[MACE-MPA-0 (machine-learned potential)] AlIn3SbN3 in R3m, rhombohedral: bulk modulus B0 = 102 GPa
[SevenNet-l3i5 (machine-learned potential)] perovskite KMgF3 in Pm-3m: bulk modulus B0 = 66 GPa; vs measured: bulk modulus = 75.6 GPa (298 K, ultrasonic pulse superposition)
[r²SCAN] rutile tin(IV) oxide in P42/mnm, tetragonal: bulk modulus B0 = 207 GPa; vs measured: bulk modulus = 205 GPa
[PET-OMat-S (machine-learned potential)] W3VGeSi7 in Cm, monoclinic: bulk modulus B0 = 196 GPa
[PET-OMat-S (machine-learned potential)] TiCo6Ge3Si3 in P-6m2: bulk modulus B0 = 185 GPa
[PET-MAD-S 1.6 (machine-learned potential)] CsRbAgInF6 in F-43m, cubic: bulk modulus B0 = 47 GPa
[GGA-PBEsol] aurous oxide in the cuprite structure: bulk modulus B0 = 119 GPa
[PET-OMat-S (machine-learned potential)] NiCoIn in P63/mmc: bulk modulus B0 = 135 GPa
[optB88-vdW] CsCl-type ZrRh: bulk modulus B0 = 170 GPa
[GGA-PBE] ScInN2 in P4/nmm, tetragonal: bulk modulus B0 = 177 GPa
[revPBE] rock-salt titanium(IV) carbide in Fm-3m, cubic: bulk modulus B0 = 241 GPa; vs measured: bulk modulus = 241 GPa (single crystal, 298 K)
[SevenNet-l3i5 (machine-learned potential)] Ba3HfZr2O9 in P4/mmm, tetragonal: bulk modulus B0 = 152 GPa
[AM05] rock-salt columbium carbide in Fm-3m, cubic: bulk modulus B0 = 319 GPa; vs measured: bulk modulus = 320 GPa (298 K, isothermal)
[GGA-PBE] FeHfO3 in R-3, rhombohedral: bulk modulus B0 = 159 GPa
[PW91] TiSn3S8 in R-3m: bulk modulus B0 = 38 GPa
[MACE-MPA-0 (machine-learned potential)] Pm in Fm-3m: bulk modulus B0 = 33 GPa; vs measured: Pm (P63/mmc): bulk modulus = 38 GPa (298 K)